Computed values

[r2SCAN+rVV10] Li2 Mn1 N2 (P-3m1, #164), neutral Mn-site vacancy, periodic cell with 45 atoms: calculated width of the largest electronic gap close to EF = 0.416 eV, calculated HOMO-LUMO gap = 0.110 eV
[GGA-PBEsol] Al1 B1 N2 (P3m1, #156), neutral B on the N site (next to 1 Al and 3 B), 36-atom supercell, elemental reference states: E_f = 4.96 eV
[LDA] Br1 Cl1 K2 O6 (R3m, #160), neutral K-site vacancy (site 1 of 2), 70-atom supercell, elemental reference states (remark: doubtful: it includes the strain energy of another functional's geometry): E_f = 5.45 eV
[GGA-PBE] Al4N3F3 (C2), (100) surface, 12.3 Å film: calculated Eg (direct) = 1.595 eV
[GGA-PBE] C1 Mo1 N1 Ta1 (P3m1, #156), (11-20) surface, 7.3 Å thick film: average nearest-neighbor distance = 2.092 angstrom, film thickness t from the outermost nuclear positions = 5.759 angstrom, separation of the closest pair of atoms = 2.030 angstrom
[GGA-PBEsol] Ni2 Se2 Tl1 (I4/mmm, #139): a-axis lattice constant = 3.808 angstrom, unit-cell edge length c = 13.16 angstrom [experiment: a = 3.888, c = 13.413 Å (diffraction)]
[GGA-PBEsol] As3 Li4 P1 Zn4 (P-43m, #215), Cu substitutional on Zn, site fraction 1/8: calculated width of the largest electronic gap close to EF = 0.785 eV, calculated HOMO-LUMO gap = 0.000 eV
[WC] Ge2 Ni1 Pt1 (Pmn21, #31), (1 0 0) surface, 7.2 Å thick film (remark: doubtful: it includes the strain energy of another functional's geometry): surface energy γ = 1.59 J/m2
[GGA-PBEsol] CaSn (Cmcm), (010) surface, 22.9 Å film: electron work function = 2.58 eV
[r²SCAN] Ni4GeSi, (010) film, about 10 Å thick (on the ordered crystal's own axes), with Ti for the outermost Ge: near-Fermi-level density of states (DOS, window half-width ≈ 0.2 eV) = 0.624 states/eV per atom
[GGA-PBEsol] Co1 Ni1 Si2 (Pmmm, #47), Al substitutional on Co, -3.6% biaxial strain in the (100) plane, 1/8 doping: near-Fermi-level density of states (DOS, window half-width ≈ 0.4 eV) = 0.457 states/eV per atom
[GGA-PBEsol] Pb2 S1 Se1 (R-3m, #166), neutral Se-site vacancy, 28-atom supercell, elemental reference states: E_f = 2.19 eV
[HSE06@PBE] gallium telluride (R3m, #160), ultrathin sheet, 1-layer-thick film: calculated Eg (direct) = 2.634 eV [experiment: GaTe (P63/mmc): smallest direct gap = 1.45 eV (film, optical transmission)]
[AM05] HfCoNiSi2 (I-4m2), (100) surface, 5.5 Å film (remark: doubtful: the cell's symmetry or starting geometry may have kept it from a lower structure): electron work function = 4.35 eV
[r2SCAN+rVV10] Al1 Ga2 Li3 S3 Se3 (Cm, #8), neutral Li-site vacancy (site 2 of 2), periodic cell with 36 atoms: calculated width of the largest electronic gap close to EF = 1.194 eV, calculated HOMO-LUMO gap = 0.000 eV
[PET-OMat-S (machine-learned potential)] NbW2SiGe5 (Cm), (010) surface, 7.0 Å film: surface energy γ = 1.54 J/m2
[PET-OMat-S (machine-learned potential)] tungsten phosphide (I41md, #109), (1 0 0) surface, 9.6 Å thick film: surface energy γ = 2.15 J/m2
[GGA-PBE] tantalum hemicarbide (R-3m, #166), (11-20) surface, 7.7 Å thick film: near-Fermi-level density of states (DOS, window half-width ≈ 0.2 eV) = 0.821 states/eV per atom
[EAM (force field)] WMo (Cmmm), (100) surface, 4.8 Å film: surface energy γ = 2.76 J/m2
[GGA-PBEsol] Ti2SiGe (Pmmm): a-axis lattice constant = 3.630 angstrom, cell parameter along the b axis = 3.770 angstrom, unit-cell edge length c = 4.349 angstrom
[GGA-PBE] Mo1 N2 Zr1 (P-6m2, #187), (11-20) surface, 9.0 Å thick film: electron work function = 3.71 eV
[GGA-PBE] Mg1 O3 Zn2 (P3m1, #156), neutral Li interstitial defect, periodic cell with 48 atoms: calculated width of the largest electronic gap close to EF = 1.137 eV, calculated HOMO-LUMO gap = 0.000 eV [experiment: Mg1 O3 Zn2 (alloy, P63mc): band gap = 3.99 eV (film, optical transmission)]
[GGA-PBEsol] MgZnO2 (R3m): a-axis lattice constant = 3.231 angstrom, unit-cell edge length c = 31.52 angstrom, D_calc = 4.254 g/cm3, average nearest-neighbor distance = 1.972 angstrom, separation of the closest pair of atoms = 1.965 angstrom
[PW91] Li11 Mg1 (P-6m2, #187), neutral B interstitial defect, periodic cell with 48 atoms: near-Fermi-level density of states (DOS, window half-width ≈ 0.4 eV) = 0.441 states/eV per atom
[LDA] Pd1 Si2 Ti1 (Pmn21, #31), (1 0 0) surface, 7.8 Å thick film: near-Fermi-level density of states (DOS, window half-width ≈ 0.2 eV) = 0.577 states/eV per atom
[HSE06@PBE] B1 calcium oxide: calculated Eg = 5.61 eV [experiment: band gap = 6.9 eV (direct, optical)]
[GGA-PBE] Hg4 Pt1 (Im-3m, #229), neutral H interstitial defect, periodic cell with 25 atoms: near-Fermi-level density of states (DOS, window half-width ≈ 0.4 eV) = 0.205 states/eV per atom
[PBE0] ZnSiO3 (C2/m), neutral O interstitial, 30-atom cell: calculated HOMO-LUMO gap = 2.922 eV, net spin magnetic moment per cell = 2 μ_B, maximum site-projected spin moment = 1.278 μ_B
[GGA-PBEsol] Cu1 Ni3 (Pm-3m, #221): volume per atom = 10.6 Å³ per atom
[PET-OMAD-S (machine-learned potential)] Al2 As3 In2 Sb1 (Amm2, #38): formation enthalpy = -0.23 eV atom⁻¹
[GGA-PBE] C1 Nb1 Ta1 (P3m1, #156), neutral Ta on the Nb site, 27-atom supercell, elemental reference states: E_f = -0.13 eV
[r²SCAN] calcite-type cadmium carbonate: a-axis lattice constant = 4.963 angstrom, unit-cell edge length c = 16.29 angstrom, D_calc = 4.944 g/cm3, average nearest-neighbor distance = 1.494 angstrom, average distance from Cd to its 6 nearest neighbors = 2.305 angstrom [experiment: a = 4.92, c = 16.295 Å (powder XRD), density = 5.0265 g/cm³ (calcite type (otavite), 299 K, X-ray diffraction)]